First-principles data

Q: What does PBE0@PBE give for sodium metasilicate (Na2SiO3) (space group Cmc2_1)?
A: The calculated bandgap energy is 6.45 eV.

Task: estimate the PBE+D3(BJ) result for a sheet of MoSeTe (space group Pm) (1 layer).
Answer: average distance from each atom to its closest neighbor 2.629 Å, out-of-plane distance between the outermost atoms 4.181 Å, unit cell dimension a 3.314 Å and length of lattice vector b 6.020 Å

Q: What does vdW-DF-cx give for Ta3NbN4O4 (space group Cm)?
A: The average volume per atom is 13.5 Å³/atom.

Task: estimate the DFT-PBEsol result for the (11-20) surface of Cd3Hg2S3Se2 (space group R3m) (8.6 Å film).
Answer: calculated bandgap energy 1.10 eV

Task: estimate the DFT-PBEsol result for Si substituting for Ga in In2GaSb3 (space group I-4m2) (1 in 5).
Answer: calculated HOMO-LUMO gap 0.000 eV

Q: What does DFT-PBEsol give for a neutral vacancy on the Zr sublattice in ZrTiN2 (space group P4/mmm) (+1.5% biaxial (001) strain, 32-atom supercell, elemental reference states)?
A: The defect formation energy is 4.36 eV.

Task: estimate the PBE+D3(BJ) result for a neutral Ga-on-Se antisite (site 1 of 2) in Ga4TeSe2S (space group P3m1) (32-atom cell).
Answer: mean outward relaxation of the nearest neighbours around the defect 0.080 Å and maximum displacement of a host atom from its unrelaxed position 0.120 Å

Q: What does DFT-PBEsol give for the (10-10) surface of BaTaS3 (space group P63/mmc) (11.8 Å film)?
A: The surface energy γ is 0.29 J m⁻².

Task: estimate the PBE+D3(BJ) result for zirconium(IV) chloride (ZrCl4) (space group P2/c).
Answer: ρ_calc 2.808 g/cc, average distance from each atom to its closest neighbor 2.395 Å, unit cell dimension a 6.323 Å, length of lattice vector b 7.408 Å, c-axis length 6.208 Å and β angle of the conventional unit cell 108.6 deg
In experiments on it, the density is 2.8 g/cm³ (monoclinic) and a = 6.361, b = 7.407, c = 6.256 Å (X-ray diffraction, on the paper's own axes).

Task: estimate the optB86b-vdW result for an isolated sheet of Sc2SeTe2 (space group R-3m) (1 layer thick).
Answer: calculated Eg^dir 0.945 eV

Task: estimate the DFT-PBE result for a neutral vacancy on the P sublattice (next to 4 Al) in InAl4P2As3 (space group R3m) (calculated in a cell of 30 atoms).
Answer: net spin magnetic moment per cell 0.999 μB and max. atomic spin moment ms 0.070 μB

Task: estimate the DFT (LDA) result for VPtSi (space group F-43m).
Answer: calculated bandgap energy 0.00 eV